Q: What does HSE06 give for InGaN₂ (P4̄m2)?
A: The calculated minimum direct band gap is 0.80 eV and the calculated Eg^SOC is 0.80 eV.
As measured, In0.5Ga0.5N (alloy, wurtzite, P63mc) has a band gap of 1.75 eV (film, 295 K, optical absorption).

Task: estimate the HSE06 result for Ac4TeSeS4 (P21/m).
Answer: calculated minimum direct band gap 1.35 eV and calculated Eg^SOC 1.24 eV

Task: estimate the HSE06 result for CaGa₂O₄ (P2₁/m).
Answer: calculated minimum direct band gap 5.22 eV and calculated Eg^SOC 5.22 eV

Task: estimate the HSE06 result for HfMo₆S₁₄Cl₁₂ (C2/m).
Answer: calculated minimum direct band gap 2.92 eV

Q: What does HSE06 give for KAlP2 (C2221)?
A: The calculated minimum direct band gap is 2.42 eV, the density is 2.15 g/cm3 and the energy relative to the most stable decomposition products is 40 meV per atom.

Q: What does HSE06 give for K₃Mo₄Tc₂Sb₃Se₃ (Amm2)?
A: The calculated minimum direct band gap is 0.83 eV.

Q: What does HSE06 give for BiSiAsO5 (Cc)?
A: The calculated minimum direct band gap is 4.31 eV and the calculated Eg^SOC is 3.70 eV.

Q: What does HSE06 give for AgFeS2 (Pna21)?
A: The calculated minimum direct band gap is 1.94 eV and the calculated Eg^SOC is 1.83 eV.
Experiment gives AgFeS2 (I-42d) a band gap of 0.88 eV (nanostructure, optical measurements on nanowire ensembles).